{"compound": "AlAsO3", "space_group": "R-3", "method": "r2SCAN+D4", "frequency of the softest optical mode at the Brillouin-zone center [1/cm]": 192, "highest optical phonon frequency for q → 0 including the nonanalytic term [1/cm]": 856, "total (electronic + ionic) dielectric constant normal to the layers": 5.05}
{"compound": "MgAl2S4", "space_group": "Pnma", "method": "r2SCAN meta-GGA", "volume [Å³/atom]": 19.1, "expt.": "volume 19.10 Å³/atom (diffraction)"}
{"compound": "Ca12OsV7O32", "space_group": "P1", "method": "r2SCAN meta-GGA", "theoretical bandgap [eV]": 1.03}
{"compound": "SbAsSe3", "space_group": "Pnma", "method": "r2SCAN+D3", "theoretical E_g (freestanding monolayer) [eV]": 1.04}
{"compound": "NaBaAgH4", "space_group": "P3m1", "system": "(11-20) surface", "method": "the study of adsorption in HSE06 (starting from r2SCAN's structures)", "CO adsorption energy (HSE06) [eV]": -0.21}
{"compound": "Co8ScO4(PO4)3F4", "space_group": "P1", "method": "r2SCAN+U", "shear modulus μ [GPa]": 37, "Young modulus [GPa]": 99}
{"compound": "BaCdBi2", "space_group": "I4/mmm", "method": "r2SCAN+rVV10", "net magnetization [μB/atom]": 0.00}
{"compound": "Sb2AsS2", "space_group": "C2/m", "system": "interstitial Ag atom", "method": "a hydrogen-like model (on r2SCAN+rVV10's band mass)", "remark": "a hydrogen-like estimate", "E_C − E_D [eV]": 0.00, "depth of the defect's deepest level from the nearer band edge [eV]": 0.00}